* Sc₃N₂S (space group P6₃/mmc, hexagonal): r2SCAN cell volume per atom 13.3 Å3/atom
* YFeO3 (space group P63cm): r2SCAN+U, with HSE06's ε∞ maximum thickness-extensional electromechanical coupling k_t² 0.0 %, maximum piezoelectric voltage constant g33 2.0 mV m/N, maximum piezoelectric energy-harvesting FOM (e31,f)²/(ε_0ε_r) 0.0 GPa, maximum thickness-shear mode (TSM) coupling k² 0.0 %
* SrPt₂B₂C (space group I4/mmm, tetragonal): r2SCAN magnetic moment per atom 0.00 μB/atom
* SrPbLuTaO₆ (space group P2₁, monoclinic): r2SCAN with the gap of HSE06, with independent particles 193 nm k value of the film 1.33, film n at 193 nm 2.67
* CdIn2Sn (space group P4/mmm): r2SCAN+rVV10 magnetic moment per atom 0.00 μB/atom
* Y₃CCl₃ (space group I4₁32, cubic): r2SCAN, for the best-conducting or the mean polarisation (remark: above a zero of ε1 at 1.50 eV that is too damped to count) Epl of the lowest plasmon mode (best-conducting or average polarization) 12.11 eV
* silicon(II) sulfide (SiS) (space group Cmc2₁, orthorhombic): Boltzmann equation in r2SCAN+D4 r2SCAN BTE coherent share of κ_lat at 300 K 1.14 %, Tr(κL)/3 at 300 K from DFT (r2SCAN) and the Boltzmann transport equation 10.43 W/(m·K), mean phonon Γ/ω (r2SCAN+vdW, 300 K) 2.9 %, 300 K lattice thermal conductivity (LTC) in the lowest-κ direction from r2SCAN Boltzmann transport calculations 0.98 W/(m·K), κ_lat anisotropy (most conductive over least conductive direction) at T = 300 K in r2SCAN with a dispersion correction 16.6
* TiVB₄ (space group P6/mmm, hexagonal): r2SCAN cell volume per atom 8.1 Å3/atom
* Sc2Sn3TeO12 (space group Cmm2): HSE06 computed band gap Eg 3.39 eV
* Sr₃Pt₃P₈ (space group I4̄3m, cubic): r2SCAN computed band gap Eg 0.00 eV
* CuGe₂ (space group Fm3̄m, cubic): r2SCAN cell volume per atom 16.9 Å3/atom
* (100)-oriented SrOs₃RhB₄ surface (space group Pc, monoclinic): r2SCAN specific surface energy 2.03 J m-2
* La₂Cu₂O₅ (space group Pnma, orthorhombic): r2SCAN+U modulus of elasticity in shear 49 GPa, elastic modulus (E) 132 GPa
* PbBiNiNbO₆ (space group R3, rhombohedral): r2SCAN+U bulk modulus 122 GPa
* BaLa2ZnO5 (space group I4/mcm): r2SCAN ε∞ (r2SCAN) 4.45
* PdBr2 (space group P21/c): strained cells' stresses (r2SCAN) longitudinal modulus used as AMSET input 21 GPa
* Be2BAsSeS (space group P3m1): DD-RSH-CAM with spin-orbit coupling computed energy by which the lowest direct gap exceeds the band gap with the DD-RSH-CAM functional 1.05 eV
* chalcopyrite zinc tin nitride: r2SCAN modulus of elasticity in shear 69 GPa, elastic modulus (E) 179 GPa
* Co₇ZnB₄ (space group Pmm2, orthorhombic): r2SCAN+DMFT at 600 K with a fixed double counting relative change in ρ at one-tenth of the assumed scattering rate 29 %, κel (DMFT, PM phase, T = 600 K) 12.6 W/(m·K)
* Ti₄MoN₄ (space group I4/m, tetragonal), spin-orbit: if heavy: r2SCAN phonon-limited resistivity at 300 K along the most conductive direction (r2SCAN, with any spin-orbit correction) 25.05 μΩ-cm, resistivity along the most resistive direction divided by that along the least resistive (r²SCAN, any spin-orbit correction included) 2.73, phonon-limited electrical resistivity at 77 K from the Ziman formula 2.49 μΩ-cm, phonon-limited TCR at 300 K (r2SCAN, including any SOC correction) 0.443 % per K, Drude relaxation time at 300 K (r2SCAN, with any spin-orbit correction) 11.5 fs, r²SCAN intraband plasma frequency with spin-orbit coupling correction, if any 3.66 eV
* CdZnSeS (space group R3m, rhombohedral): HSE06 computed band gap Eg 2.15 eV; vs experimental value: Cd0.5Zn0.5S0.5Se0.5 (wurtzite, P63mc): band gap 2.43 eV (film, 300 K, optical transmission)
* Zn₇CoTe₈ (space group P4̄m2, tetragonal): HSE06 computed band gap Eg 2.10 eV
* silver metaantimonate (AgSbO₃) (space group F4̄3m, cubic), temperature: 300: r2SCAN κL,c(300 K) from DFT (r2SCAN) + phonon BTE 1.57 W/(m·K)
* Sr8Ni7H24 (space group Pm-3m): PBEsol bulk modulus 74 GPa
* (210)-oriented Ba₂ZnTaO₆ surface (space group Fm3̄m, cubic): r2SCAN+rVV10 work function Φ 5.42 eV
* LuMgHf₂N₄ (space group I4̄m2, tetragonal): r2SCAN bulk modulus 225 GPa
* Y2RhIrTe2 (space group I-42d): r2SCAN+rVV10 modulus of elasticity in shear 53 GPa, elastic modulus (E) 138 GPa
* V₂SiO₄ (space group Fd3̄m, cubic), temperature: 300: r2SCAN+U Γ_4ph/Γ_total of heat-carrying phonons at 300 K (r2SCAN+U, BTE) 8.3 %, Λ50 (r2SCAN+U phonon BTE, 300 K) 94.2 nm
* HfSn₃O₈ (space group Cmmm, orthorhombic), temperature: 300: Boltzmann equation in r2SCAN Tr(κL)/3 at 300 K from DFT (r2SCAN) and the Boltzmann transport equation 29.59 W/(m·K), r2SCAN phonon thermal conductivity κph in the direction of poorest heat conduction at 300 K 25.1 W/(m·K), κL anisotropy (max/min) at 300 K from the r²SCAN phonon BTE 1.46, mean ratio of phonon line width to phonon frequency at 300 K (DFT-BTE, r2SCAN) 0.88 %, r2SCAN BTE coherent share of κ_lat at 300 K 1.16 %
* CoNi₂H₄ (space group P4/mmm, tetragonal): r2SCAN cell volume per atom 6.5 Å3/atom
* GeSi3C4 (space group Pmc21): HSE06 computed band gap Eg 3.12 eV
* Cs₇GaAs₂ (space group Immm, orthorhombic): r2SCAN smallest principal value of the plasma frequency tensor 1.17 eV, largest principal plasma frequency 2.02 eV, unscreened plasma frequency along a 1.40 eV, b-axis plasma energy ħω_p 1.17 eV, plasma frequency along the c axis 2.02 eV, rms group velocity of electrons at the Fermi energy 3.67 10⁵ m/s